First-principles data

The point defect Au<sub>Ni</sub> in NiPt<sub>3</sub>La<sub>4</sub> (Pmm2) (sublattice concentration 1/4) was studied in r2SCAN, where its unit-cell parameter a equals 3.969 Å, its b-axis lattice constant equals 4.485 Å, its lattice constant c equals 11.26 Å, its mean dopant–neighbour distance over the 9 closest atoms equals 3.139 Å and its volumetric strain based on volume per atom equals 1.138 %.
Within r2SCAN, Lu substituting for Zr in ZrWTi3C5 (R3m) (1 in 4) is found to have a unit-cell parameter a of 3.118 Å, a lattice constant c of 38.36 Å, a mean dopant–neighbour distance over the 6 closest atoms of 2.323 Å and a volumetric strain based on volume per atom of 0.322 %.
Within r2SCAN, Ir<sub>4</sub>In<sub>2</sub>CaGe<sub>4</sub> (I-42m) is found to have a unit-cell parameter a of 6.902 Å, a lattice constant c of 8.756 Å, a crystallographic density D<sub>x</sub> of 10.58 g/cm3, an average nearest-neighbor distance ⟨d<sub>NN</sub>⟩ of 2.507 Å and a minimum interatomic distance of 2.362 Å.
The point defect Sb<sub>Ru</sub> in B2 AlRu (sublattice concentration 1/16) was studied in r2SCAN, where its unit-cell parameter a equals 3.003 Å, its mean dopant–neighbour distance over the 8 closest atoms equals 2.784 Å and its volumetric strain based on volume per atom equals 2.131 %.
The point defect N<sub>S</sub> (site 2 of 4) in ordered Ta<sub>0.5</sub>Nb<sub>0.5</sub>WS<sub>4</sub> (P-6m2) (sublattice concentration 1/24) was studied in r2SCAN+D3(BJ), where its unit-cell parameter a equals 3.235 Å, its lattice constant c equals 24.58 Å, its mean dopant–neighbour distance over the 3 closest atoms equals 2.015 Å and its volumetric strain based on volume per atom equals -0.503 %.
Within r2SCAN, AgLaSb<sub>2</sub> (P4/nmm) is found to have a unit-cell parameter a of 4.405 Å, a lattice constant c of 11.06 Å, a crystallographic density D<sub>x</sub> of 7.587 g/cm3, an average nearest-neighbor distance ⟨d<sub>NN</sub>⟩ of 3.039 Å and a minimum interatomic distance of 2.878 Å. Experiment gives AgLaSb2 (P4/nmm) a = 4.39, c = 10.84 Å (tetragonal high-temperature phase).
CdI2-type SnSe<sub>2</sub> was studied in r2SCAN+D3(BJ), where its unit-cell parameter a equals 3.824 Å and its lattice constant c equals 6.227 Å. In the lab, it shows a = 3.811 Å (CdI2 type (C6)).
The point defect Hf<sub>Zr</sub> in ZnZrY (Cmcm) (sublattice concentration 1/12) was studied in r2SCAN, where its unit-cell parameter a equals 3.409 Å, its b-axis lattice constant equals 15.95 Å, its lattice constant c equals 5.004 Å, its mean dopant–neighbour distance over the 12 closest atoms equals 3.226 Å and its volumetric strain based on volume per atom equals -0.183 %.
Within r2SCAN, ordered In<sub>0.25</sub>Al<sub>0.75</sub>P (R3m) is found to have a unit-cell parameter a of 3.946 Å and a lattice constant c of 38.75 Å.
Within r2SCAN, the point defect W<sub>Hf</sub> in Ta<sub>5</sub>HfC<sub>6</sub> (P-3m1) (sublattice concentration 1/4) is found to have a unit-cell parameter a of 3.166 Å, a lattice constant c of 15.50 Å, a mean dopant–neighbour distance over the 6 closest atoms of 2.240 Å and a volumetric strain based on volume per atom of -0.793 %.
ZrSr<sub>2</sub>GeO<sub>6</sub> (Fm-3m) was studied in r2SCAN, where its unit-cell parameter a equals 7.925 Å.
VNa<sub>3</sub>Br<sub>6</sub> (C2) was studied in r2SCAN, where its unit-cell parameter a equals 7.182 Å, its b-axis lattice constant equals 12.14 Å and its lattice constant c equals 7.102 Å.
Within r2SCAN, the point defect Mo<sub>As</sub> in Cu<sub>3</sub>As<sub>2</sub>O<sub>8</sub> (P-1) (sublattice concentration 1/4) (remark: not the ground state) is found to have a unit-cell parameter a of 5.124 Å, a b-axis lattice constant of 5.470 Å, a lattice constant c of 6.461 Å, a mean dopant–neighbour distance over the 4 closest atoms of 1.782 Å and a volumetric strain based on volume per atom of 2.945 %.
P substituting for S (5-fold site) in LaYS3 (P21/m) (1 in 24) was studied in HSE06, where its unit-cell parameter a equals 7.917 Å, its b-axis lattice constant equals 4.013 Å, its lattice constant c equals 7.932 Å, its mean dopant–neighbour distance over the 5 closest atoms equals 2.962 Å and its volumetric strain based on volume per atom equals 0.331 %.
The point defect Zr<sub>La</sub> in Ag<sub>6</sub>La<sub>2</sub>Ca (P6/mmm) (sublattice concentration 1/6) was studied in r2SCAN, where its unit-cell parameter a equals 8.278 Å, its lattice constant c equals 3.571 Å, its mean dopant–neighbour distance over the 14 closest atoms equals 3.213 Å and its volumetric strain based on volume per atom equals -3.752 %.
Within r2SCAN, the point defect Si<sub>P</sub> in AuBa<sub>2</sub>P (R3m) (sublattice concentration 1/7) is found to have a unit-cell parameter a of 4.685 Å, a lattice constant c of 23.46 Å, a mean dopant–neighbour distance over the 6 closest atoms of 3.216 Å and a volumetric strain based on volume per atom of 0.799 %.
The point defect Ge<sub>Al</sub> (next to 6 Al, 4 Co, 2 Ni and 2 Ru) in Al<sub>6</sub>NiCo<sub>3</sub>Ru<sub>2</sub> (Pmmm) (sublattice concentration 1/12) was studied in r2SCAN, where its unit-cell parameter a equals 2.928 Å, its b-axis lattice constant equals 5.778 Å, its lattice constant c equals 8.577 Å, its mean dopant–neighbour distance over the 14 closest atoms equals 2.662 Å and its volumetric strain based on volume per atom equals 0.113 %.
Within r2SCAN, the point defect P<sub>S</sub> (site 5 of 6) in Zn<sub>2</sub>HgCd<sub>3</sub>S<sub>6</sub> (P3m1) (sublattice concentration 1/18) is found to have a unit-cell parameter a of 4.023 Å, a lattice constant c of 20.07 Å, a mean dopant–neighbour distance over the 4 closest atoms of 2.380 Å and a volumetric strain based on volume per atom of -0.060 %.
Nb substituting for Hf in Ba3Hf2ZrO9 (P-3m1) (1 in 6) was studied in r2SCAN, where its unit-cell parameter a equals 5.908 Å, its lattice constant c equals 7.242 Å, its mean dopant–neighbour distance over the 6 closest atoms equals 2.048 Å and its volumetric strain based on volume per atom equals -0.531 %.
Within r2SCAN, the point defect Hg<sub>Al</sub> (next to 12 Al) in Al<sub>4</sub>Cu<sub>2</sub>Ag (R-3m) (sublattice concentration 1/16) is found to have a unit-cell parameter a of 2.803 Å, a lattice constant c of 46.41 Å, a mean dopant–neighbour distance over the 12 closest atoms of 2.867 Å and a volumetric strain based on volume per atom of 1.646 %.
NiV (Pnma) was studied in r2SCAN, where its unit-cell parameter a equals 9.550 Å, its b-axis lattice constant equals 3.938 Å and its lattice constant c equals 5.000 Å.
Pt2Bi3Te (P-3) was studied in r2SCAN, where its unit-cell parameter a equals 8.149 Å and its lattice constant c equals 5.644 Å.
Within r2SCAN, PdPtZr<sub>6</sub> (Pm-3) is found to have a unit-cell parameter a of 5.458 Å.
The point defect Se<sub>Br</sub> (6-fold site) in bromide of Millon's base (Hg<sub>2</sub>NBr) (sublattice concentration 1/8) was studied in r2SCAN, where its unit-cell parameter a equals 6.683 Å, its lattice constant c equals 11.30 Å, its mean dopant–neighbour distance over the 6 closest atoms equals 3.341 Å and its volumetric strain based on volume per atom equals 0.341 %.